Simulation summary

the silver palladium germanide Ag$_4$Pd$_4$Ge (I4/mmm) was studied in HSE12s, where its mean density of states in a window of roughly ±0.2 eV centred on E$_F$ equals 0.322 states/eV per atom.
Within HSE, CaPdNiP2 (I-4m2) is found to have a mean density of states in a window of roughly ±0.2 eV centred on E$_F$ of 0.312 states/eV per atom.
Within WC, Ni3InSn2 (P6/mmm) (+3% biaxial strain in the (0001) plane) is found to have a mean density of states in a window of roughly ±0.2 eV centred on E$_F$ of 0.377 states/eV per atom.
the Ag-Zr-Zn-Sn compound AgZrZnSn (Pmmm) was studied in SOGGA, where its mean density of states in a window of roughly ±0.2 eV centred on E$_F$ equals 0.334 states/eV per atom and its average Fermi velocity equals 6.488 10⁵ m/s.
Fe2Co (I4/mmm) (at 16 GPa) was studied in GGA-PBEsol, where its mean density of states in a window of roughly ±0.2 eV centred on E$_F$ equals 0.685 states/eV per atom, its average Fermi velocity equals 3.978 10⁵ m/s, its degree of spin polarisation around E$_F$ equals -20.12 % and its highest spin magnetic moment among all atomic sites equals 2.525 μB.
Within HSE, L12 TaRh$_3$ (Pm-3m) (+2.4% axial strain along [001] at fixed cross-section) is found to have a mean density of states in a window of roughly ±0.2 eV centred on E$_F$ of 0.347 states/eV per atom, an average Fermi velocity of 6.796 10⁵ m/s, a strain energy of 11.68 meV per atom and a uniaxial stress (tension positive) of 10.64 GPa.
LaZrCo2Si2 (P-3m1) (-3% biaxial strain in the (0001) plane, other dimensions held) was studied in HSE12s+SOC, where its mean density of states in a window of roughly ±0.2 eV centred on E$_F$ equals 0.430 states/eV per atom, its strain energy equals 28.63 meV per atom and its mean in-plane stress (negative in compression) equals -8.915 GPa.
Within LDA, the Ta-Cu compound TaCu$_5$ (P-62m) is found to have a mean density of states in a window of roughly ±0.2 eV centred on E$_F$ of 0.429 states/eV per atom.
Within r²SCAN+SOC, ordered Mg$_3$Si$_{0.5}$Sn$_{0.5}$ (Amm2) is found to have a mean density of states in a window of roughly ±0.2 eV centred on E$_F$ of 0.346 states/eV per atom.
Within r²SCAN+rVV10, the Cr-Mn compound Cr$_2$Mn (Cmcm) (biaxially strained by -0.8% in the (010) plane) is found to have a mean density of states in a window of roughly ±0.2 eV centred on E$_F$ of 1.065 states/eV per atom, a strain energy of 2.216 meV per atom and a mean in-plane stress (negative in compression) of -4.181 GPa.
In the lab, Mn3Sn (P63/mmc) shows an ordered moment of 2.54 μB (single crystal, for Mn, single-crystal neutron diffraction at 300 K). Mn3Sn (Pm-3m) was studied in LDA (remark: not the ground state), where its mean density of states in a window of roughly ±0.2 eV centred on E$_F$ equals 1.012 states/eV per atom, its average Fermi velocity equals 1.695 10⁵ m/s, its degree of spin polarisation around E$_F$ equals -59.54 % and its highest spin magnetic moment among all atomic sites equals 3.086 μB.
Within r²SCAN+SOC, the Ta-Pt compound TaPt$_2$ (I4/mmm) is found to have a mean density of states in a window of roughly ±0.2 eV centred on E$_F$ of 0.395 states/eV per atom and an average Fermi velocity of 5.144 10⁵ m/s.